{"formula": "Ta₂MoCo₈Ni", "sg": "P3m1, no. 156", "case": "neutral antisite Ni on the Co sublattice (Ni(Co)) (next to 7 Co, 1 Mo, 1 Ni and 3 Ta), 36 atoms per supercell", "xc": "DFT (PBEsol)", "mean outward shift of the defect site's first shell of neighbours [Å]": 0.007, "largest shift of a host atom [Å]": 0.030}
{"formula": "AgAu₃Sn₂Ti₂Te₈", "sg": "C2, no. 5", "xc": "DFT (r2SCAN)", "energy of mixing from Ag2SnTiTe4 and Au2SnTiTe4 in the Fmm2 structure [meV/atom]": 0.565}
{"formula": "YbCuAs₂(1 0 0)", "sg": "P4/nmm, no. 129", "case": "slab thickness = 9.7 Å", "xc": "OFR2", "remark": "4f levels left out", "calculated band gap [eV]": 0.00}
{"formula": "Mg4Zn4SeTe7", "sg": "Pmm2", "xc": "hybrid DFT (HSE06)", "density [g/cm³]": 4.532, "mean distance to the nearest neighbour [Å]": 2.658, "lattice constant a [Å]": 4.399, "lattice constant b [Å]": 8.826, "lattice constant c [Å]": 12.56, "mean distance from Mg to its 4 nearest neighbours [Å]": 2.755}
{"formula": "Sn₂HgBi₂(1 0 0)", "sg": "P4/mbm, no. 127", "case": "slab thickness = 12.9 Å", "xc": "optB86b-vdW", "remark": "doubtful", "work function [eV]": 4.17}
{"formula": "CaMg₅Y₄(1 0 1)", "sg": "P4/mmm, no. 123", "case": "slab thickness = 11.1 Å", "xc": "r2SCAN+D3(BJ)", "density of states within about 0.2 eV of the Fermi level [states/eV per atom]": 1.131}
{"formula": "α-UO3", "sg": "P-3m1", "experimental value": "UO3 (P21): band gap = 2.17 eV (experimental value quoted from Idriss)", "xc": "HLE17", "calculated smallest direct gap [eV]": 1.609}
{"formula": "NiCu2", "sg": "P-3m1", "case": "(10-10) surface, 10.8 Å film", "xc": "DFT (LDA)", "work function [eV]": 5.07}
{"formula": "In3Te4", "sg": "R-3m", "case": "Pb substituting for In (site 1 of 2), 1 in 12", "xc": "N12-SX", "density of states within about 0.4 eV of the Fermi level [states/eV per atom]": 0.169}
{"formula": "TaNbMoCr(1 1 0)", "sg": "F-43m, no. 216", "case": "slab thickness = 6.6 Å", "xc": "hybrid DFT (HSE06)", "net magnetic moment [μB/atom]": 0.71}
{"formula": "iron disilicide (FeSi₂)", "sg": "P4/mmm, no. 123", "case": "(0 0 1)-oriented surface, slab thickness = 15.3 Å", "xc": "hybrid DFT (HSE06)", "remark": "doubtful: it includes the strain energy of another functional's geometry", "surface energy [J/m2]": 2.39}
{"formula": "Al2BP2As", "sg": "I-4m2", "case": "(100) surface, 5.5 Å film", "xc": "DFT (r2SCAN)", "remark": "doubtful", "work function [eV]": 5.34}
{"formula": "WTi₂O₆", "sg": "P-31m, no. 162", "xc": "DFT (PBEsol)", "formation energy [eV/atom]": -2.66}
{"formula": "BaSr₂CaO₄", "sg": "P4/mmm, no. 123", "xc": "DFT (LDA)", "bulk modulus [GPa]": 101}
{"formula": "Zr5Sb3Se", "sg": "P63/mcm", "case": "P substituting for Se, 1 in 4", "xc": "PET-OMAD-S (machine-learned potential)", "substitution energy [eV]": -0.53}
{"formula": "ordered ZnSe₀.₅Te₀.₅(0 1 0)", "sg": "Cm, no. 8", "case": "slab thickness = 10.4 Å", "xc": "DFT (LDA)", "electron affinity [eV]": 3.90}
{"formula": "YAgS₂(11-20)", "sg": "P3m1, no. 156", "case": "slab thickness = 4.0 Å", "xc": "HISS", "calculated band gap [eV]": 3.64}
{"formula": "NiAgCuAl₄", "sg": "Pm, no. 6", "xc": "SevenNet-0 (machine-learned potential)", "formation energy [eV/atom]": -0.17}
{"formula": "orthorhombic barium germanate(1 0 0)", "case": "slab thickness = 9.1 Å", "xc": "DFT (PBEsol)", "surface energy [J/m2]": 0.61}
{"formula": "NiCu3", "sg": "P-6m2", "case": "(11-20) surface, 6.2 Å film", "xc": "DFT (PBEsol)", "work function [eV]": 4.62}
{"formula": "NiPt₇Al₄", "sg": "Pm, no. 6", "xc": "DFT (r2SCAN)", "mean distance from Ni to its 12 nearest neighbours [Å]": 2.722, "mean distance from Pt to its 12 nearest neighbours [Å]": 2.762}
{"formula": "NbCo", "sg": "Pmma, no. 51", "xc": "r2SCAN+rVV10", "volume [Å³/atom]": 13.8}
{"formula": "D019 WCo₃", "sg": "P6₃/mmc, no. 194", "case": "Ga at the Co position (Ga(Co)), 5.56% Ga-doped", "xc": "DFT (LDA)", "density of states within about 0.4 eV of the Fermi level [states/eV per atom]": 0.843, "net spin moment of the cell [μB]": 0.006, "largest spin moment on one atom [μB]": 0.001}
{"formula": "WPd4", "sg": "I4/m", "case": "(001) surface, 5.7 Å film", "xc": "DFT (PBEsol)", "remark": "doubtful: this method may have relaxed the cell to another structure than the given one", "work function [eV]": 4.92}
{"formula": "CsH₂N(0 1 0)", "sg": "P2₁/m, no. 11", "case": "slab thickness = 10.4 Å", "xc": "HSE12s", "ionization energy [eV]": 3.75}
{"formula": "Sr₂CaGa₂Ge₂(0 1 0)", "sg": "Immm, no. 71", "case": "slab thickness = 11.6 Å", "xc": "DFT (r2SCAN)", "surface energy [J/m2]": 0.95}
{"formula": "Ir₃Rh(1 0 0)", "sg": "I4/mmm, no. 139", "case": "slab thickness = 9.5 Å", "xc": "hybrid DFT (HSE06)", "calculated band gap [eV]": 0.00}
{"formula": "bismuth dioxide (BiO₂)", "sg": "Pnna, no. 52", "case": "N at the O position (N(O)) (2-fold site), 1/32 substitution", "xc": "DFT (r2SCAN)", "net spin moment of the cell [μB]": 1, "largest spin moment on one atom [μB]": 0.849}
{"formula": "MgSc₅Ni₆", "sg": "Immm, no. 71", "xc": "optPBE-vdW", "remark": "doubtful: it includes the strain energy of another functional's geometry", "formation energy [eV/atom]": -0.50}
{"formula": "Pd₂In₃", "sg": "P-3m1, no. 164", "case": "Ta at the Pd position (Ta(Pd)), 1/12 substitution", "xc": "DFT (LDA)", "density of states within about 0.4 eV of the Fermi level [states/eV per atom]": 0.387}
{"formula": "calcium molybdate (CaMoO₄)", "sg": "I4₁/amd, no. 141", "case": "(1 1 0)-oriented surface, slab thickness = 10.4 Å", "xc": "hybrid DFT (HSE06)", "surface energy [J/m2]": 0.48}
{"formula": "Cs₃RbLi₂Sb₂", "sg": "Pm, no. 6", "xc": "DFT (PBEsol)", "onset of strong absorption (10 per μm) [eV]": 1.725, "reflectance at 589 nm [%]": 39.20, "refractive index at 589 nm": 3.540, "extinction coefficient at 589 nm": 1.637, "refractive index at 193 nm": 0.971, "extinction coefficient at 193 nm": 0.931}